First-principles data

α-lithium gallium oxide [R-3m, No. 166] | PBE | V/N: 9 Å3/atom; vs expt.: LiGaO2 (Pna21): volume 10.75 Å³/atom (diffraction)
stannic oxide [C2, No. 5], -2% biaxial strain parallel to (001) | PBE0@PBE | theoretical energy gap: 4.7 eV; vs expt.: unstrained SnO2 (rutile, P42/mnm): band gap 3.8 eV (powder, UV-vis-NIR diffuse reflectance)